First-principles data

compound	symmetry	case	functional	remark	result	expt.
NbCrC	No. 156	-	PBE	-	volume 12.0 Å³ per atom	-
Ga4TeSeS2	No. 156	(0001) plane strained biaxially by -3%	PBE+D3(BJ)	without LO-TO splitting	highest zone-center phonon 350 cm⁻¹	-
MgO	F-43m	-	PBEsol	-	shear modulus (Hill average) 46.22 GPa; Young's modulus (Hill average) 123.1 GPa; elastic constant C11 147.9 GPa; elastic constant C12 108.9 GPa; elastic constant C44 81.32 GPa	MgO (cubic, Fm-3m): Young's modulus 300 GPa (polycrystal, 293 K); MgO (rock salt, Fm-3m): shear modulus 130 GPa (293 K)
MgCdHg2Te4	No. 25	-	HSE06@PBE	-	computed band gap 0.98 eV	-
HfNb2TiO8	Pmm2	-	optB88-vdW	-	computed band gap 0.00 eV	-
Zr5CO4	No. 166	under 6 GPa	PBEsol	-	volume 11.6 Å³ per atom	-
Pt4GeSi3	No. 6	uniaxial [010] strain of +1%	MACE-MPA-0 (machine-learned potential)	-	energy relative to the unstrained cell 0.591 meV/atom; uniaxial stress, positive in tension 1.209 GPa	-
Pb2SiGe3	No. 156	in the unit cell of Sn2SiGe3	PBE	-	computed band gap 0.00 eV	-
SnSi4C	No. 156	(0001) plane strained biaxially by +0.8%	LDA	doubtful	density of states within about 0.2 eV of the Fermi level 0.165 states/eV per atom	-
Ca2SrTi3O9	No. 65	under 4 GPa	r2SCAN	-	lattice constant a 5.449 Å; lattice constant b 16.33 Å; lattice constant c 3.851 Å; density 4.413 g/cm³; mean distance to the nearest neighbour 2.075 Å; mean distance from the Ca site to its 12 nearest neighbours 2.715 Å	-
24R-silicon carbide	-	(0001) plane strained biaxially by +0.75%	MACE-MPA-0 (machine-learned potential)	-	energy relative to the unstrained cell 2.101 meV/atom; mean in-plane stress, positive in tension 4.207 GPa	-
AuAgSn	No. 160	-	PBEsol	-	volume 19.7 Å³ per atom	-
WVSTe3	No. 156	-	rVV10	-	formation energy -0.27 eV per atom	-
PtPdS4	-	two-dimensional crystal, biaxially strained in plane by -1.5%	r2SCAN	-	electron affinity 5.17 eV	-
wurtzite manganese mononitride	-	(0001) plane strained biaxially by +1%	r2SCAN	-	density of states within about 0.2 eV of the Fermi level 0.540 states/eV per atom; mean Fermi velocity 4.085 10⁵ m/s; spin polarisation near the Fermi level 4.69 %; largest spin moment on one atom 2.243 μB	unstrained MnN (theta-MnN, tetragonally distorted NaCl type, I4/mmm): ordered moment 3.3 μB (for Mn, 300 K, neutron powder diffraction)
Fe5Co3Ni2	No. 65	-	SevenNet-l3i5 (machine-learned potential)	-	bulk modulus 233 GPa	-
RePtS4	No. 10	-	PBE+D3(BJ)	-	density of states within about 0.2 eV of the Fermi level 0.529 states/eV per atom; shear modulus (Hill average) 40.11 GPa; Young's modulus (Hill average) 98.98 GPa	-
GeSi2	No. 12	uniaxial [100] strain of +2.4%	Tersoff (force field)	-	lowest optical phonon at the zone centre (negative if imaginary) 152.6 cm⁻¹	-
3R-indium monoselenide	-	-	HSE06	-	computed smallest direct gap 1.016 eV	smallest direct gap 1.35 eV (rhombohedral)
EuMg2Sb2	P-3m1	on the lattice of CaMg2Sb2	r2SCAN	-	largest spin moment on one atom 6.568 μB	-
In4AsSb3	No. 115	under 3 GPa	LAK	-	computed smallest direct gap 0.368 eV	-
Mg3Zn5O8	No. 6	uniaxial [001] strain of -1%	rigid-ion Morse (force field)	-	energy relative to the unstrained cell 0.379 meV/atom; uniaxial stress, positive in tension -1.017 GPa	-
NbW2VSi5	No. 8	-	PET-OMat-S (machine-learned potential)	-	lowest optical phonon at the zone centre (negative if imaginary) 109.0 cm⁻¹	-
MgCd2Te3	P3m1	-	HSE06@PBE	-	computed smallest direct gap 1.899 eV	-